| Crystal | Space group | System | Functional | Remark | Result | experimental value |
|---|---|---|---|---|---|---|
| aluminum titanium oxide (Al₂Ti₂O₇) | C2/c, No. 15 | +1.5% uniaxial strain along [001] | HSE12 | - | computed smallest direct gap 5.997 eV | - |
| RaMgBiH | P3m1 | - | SCAN+rVV10 | - | computed smallest direct gap 1.819 eV | - |
| molybdenum palladium selenide (MoPdSe₄) | P2₁/c, No. 14 | - | optB88-vdW | - | computed band gap 0.00 eV | - |
| Ba6Bi3S2 | I4/mmm | - | r2SCAN | - | volume 44.6 Å³ per atom | - |
| OsRhPtNi intermetallic | Pmmm, No. 47 | on the lattice of FeRhPtNi | PBEsol | - | density of states within about 0.2 eV of the Fermi level 1.423 states/eV per atom; mean Fermi velocity 3.101 10⁵ m/s; largest spin moment on one atom 0.000 μB | - |
| FePd intermetallic | Pm3̄m, No. 221 | - | SCAN | not the ground state; doubtful: it includes the strain energy of another functional's geometry | formation energy -0.10 eV per atom | - |
| VCd intermetallic | P2₁/m, No. 11 | - | PBEsol | doubtful | density of states within about 0.2 eV of the Fermi level 0.919 states/eV per atom; mean Fermi velocity 2.840 10⁵ m/s | - |
| ScSeTe | P1̄, No. 2 | - | r2SCAN | without LO-TO splitting | highest zone-center phonon frequency 261 cm⁻¹ | - |
| VIn2AlO6 | R3 | - | r2SCAN | - | formation energy -2.39 eV per atom | - |
| Y₄S₃O₄ | Amm2, No. 38 | at 1.5 GPa | r2SCAN | - | hole mass (harmonic mean over directions) 0.901 m_e | - |
| titanium platinum selenide (Ti₄PtSe₁₀) | P3̄m1, No. 164 | - | HSE06+D3(BJ) | doubtful: it includes the strain energy of another functional's geometry | formation energy -1.09 eV per atom | - |
| iridium rhodium germanide (IrRhGe₄) | P4/mmm, No. 123 | - | PBEsol | - | formation energy -0.31 eV per atom | - |
| I-WCu₂S₄ | I4̄2m, No. 121 | - | LDA | - | shear modulus (Hill average) 23.68 GPa; Young's modulus (Hill average) 58.29 GPa; elastic constant C11 133.9 GPa; elastic constant C12 15.28 GPa; elastic constant C13 17.53 GPa | - |
| LaIr₂Zn₂ intermetallic | I4/mmm, No. 139 | - | PBEsol | without LO-TO splitting | highest zone-center phonon frequency 196 cm⁻¹ | - |
| HgInTeI | P3m1 | -1.6% biaxial strain in the (0001) plane | HSE06+D3 | - | strain normal to the (0001) plane 1.366 % | - |
| AlInBAs₃ | P3m1, No. 156 | P3m1 order with 50% unlike pairs | PBEsol | - | volume 21.2 Å³ per atom | - |
| barium strontium rhodium oxide (BaSr₂RhO₅) | Immm, No. 71 | - | OFR2 | doubtful: the average over energy may be far from the value at the Fermi level itself, and can even change the other way | density of states within about 0.2 eV of the Fermi level 0.451 states/eV per atom | - |
| calcium zinc oxide (CaZn₂O₃) | Immm, No. 71 | on the lattice of SrZn2O3 | mBJ | - | hole mass (harmonic mean over directions) 1.397 m_e | - |
| 2H-Si | - | - | r2SCAN | - | onset of strong absorption (10 per μm) 2.731 eV; reflectance at 589 nm 36.55 %; refractive index at 589 nm 4.058; extinction coefficient at 589 nm 0.013; refractive index at 193 nm 1.067; extinction coefficient at 193 nm 2.837 | Si (Fd-3m): refractive index 3.5 (at 1300 nm) |
| SnPb₂STeSe | Cm, No. 8 | - | MACE-MPA-0 (machine-learned potential) | - | volume 30.4 Å³ per atom | - |
| PtRuCu₂Al₆ intermetallic | P3m1, No. 156 | - | MACE-MPA-0 (machine-learned potential) | - | elastic constant C44 64.38 GPa; Poisson's ratio (Hill average) 0.277; longitudinal speed of sound in a polycrystal 5.936 km/s; transverse speed of sound in a polycrystal 3.297 km/s; elastic Debye temperature 438.9 K | - |
| TaRh₂ intermetallic | Immm, No. 71 | on the lattice of TaPd2 | PBEsol | - | transverse speed of sound in a polycrystal 2.327 km/s; elastic Debye temperature 314.0 K | - |
| mercury fluoride (HgF) | I4/mmm, No. 139 | at 1 GPa | optPBE-vdW | - | volume 19.2 Å³ per atom | HgF (I4/mmm) at ambient pressure: volume 18.25 Å³/atom (diffraction) |
| Zr2Sn | P63/mmc | - | r2SCAN | - | formation energy -0.54 eV per atom | - |